Calculated properties

crystal  space group  system  experimental value  functional  result
orthorhombic CuAlBaS3  No. 63  -  -  HSE06  calculated minimum direct energy gap 1.736 eV
trigonal TiAg2F6  No. 162  -  -  HSE06  calculated minimum direct energy gap 4.465 eV
trigonal BiPbPO6  No. 149  -  -  CAM-B3LYP  calculated minimum direct energy gap 5.074 eV
cubic PtLi2H6  No. 225  uniaxial strain ∥ [110]: +2%, transverse dimensions constant  -  DD-RSH-CAM  calculated minimum direct energy gap 6.338 eV
rhombohedral SnS2  No. 166  -  SnS2 (CdI2 type, P-3m1): smallest direct gap 2.88 eV (single crystal, forbidden direct transitions, optical absorption)  r2SCAN+D3(BJ)  calculated minimum direct energy gap 2.007 eV
tetragonal GaIn4N5  No. 82  (001) in-plane biaxial strain of +1.2%  Ga0.2In0.8N (alloy, P63mc): band gap 0.98 eV (film, 10 K, photoluminescence)  HSE12  calculated minimum direct energy gap 1.155 eV; strain-induced change in total energy 2.190 meV/atom; mean in-plane stress σ∥ (positive = tensile) 2.000 GPa
monoclinic Hf2SnSSe5  No. 8  -  -  r2SCAN+D3(BJ)  calculated minimum direct energy gap 1.347 eV
BaCaGeS4  P21/m  -  -  AM05  calculated minimum direct energy gap 2.575 eV
BaNb6O16  Amm2  -  -  r2SCANh  calculated minimum direct energy gap 3.651 eV
Mg4Zn4S7Se  P3m1  +3% biaxial strain in the (10-10) plane  -  HSE06  calculated minimum direct energy gap 2.715 eV; strain-induced change in total energy 13.16 meV/atom; mean in-plane stress σ∥ (positive = tensile) 3.169 GPa
monoclinic TiHfSi4C6  No. 8  -  -  PBEsol  calculated minimum direct energy gap 0.630 eV
monoclinic SbAlI6  No. 12  -  -  vdW-DF-C09  calculated minimum direct energy gap 1.758 eV